| crystal | symmetry | system | method | remark | result | lab value |
|---|---|---|---|---|---|---|
| CoNi2Pd | P3m1 | - | LDA | - | DOS near EF (about ±0.2 eV) 1.392 states/eV per atom; mean Fermi speed 2.458 10⁵ m/s; spin polarization around the Fermi energy -74.81 %; maximum spin magnetic moment on a single atom 1.858 μB | - |
| FeCoNi2B2 | Fmm2 | - | LDA | - | DOS near EF (about ±0.2 eV) 0.982 states/eV per atom; spin polarization around the Fermi energy -35.39 %; maximum spin magnetic moment on a single atom 1.910 μB | - |
| Ni4Ge3Si3 | P-6m2 | - | PBEsol | - | formation enthalpy -0.30 eV atom⁻¹ | - |
| VPtS2Se2 | P2/m | - | PBE+D3(BJ) | - | net spin moment 0.20 μ_B/atom | - |
| barium nitridoborate (Ba3B2N4) | P212121 | - | PBEsol | - | volume 18.7 A^3/atom | volume 19.25 Å³/atom (diffraction) |
| Ba2FeNbO6 | P4/mmm | P4/mmm order with 67% unlike pairs | PET-OMat-S (machine-learned potential) | - | volume 14.0 A^3/atom | - |
| Li2Sr6SbAsO12 | R-3 | biaxially strained by +1.6% in the (11-20) plane, cell otherwise fixed | r2SCAN | - | E(ε) − E(0) 4.991 meV per atom; average in-plane stress (tensile positive) 3.527 GPa | - |
| SbAlPAs | Pmm2 | - | PBE | without LO-TO splitting | top zone-centre optical mode 351 cm-1 | - |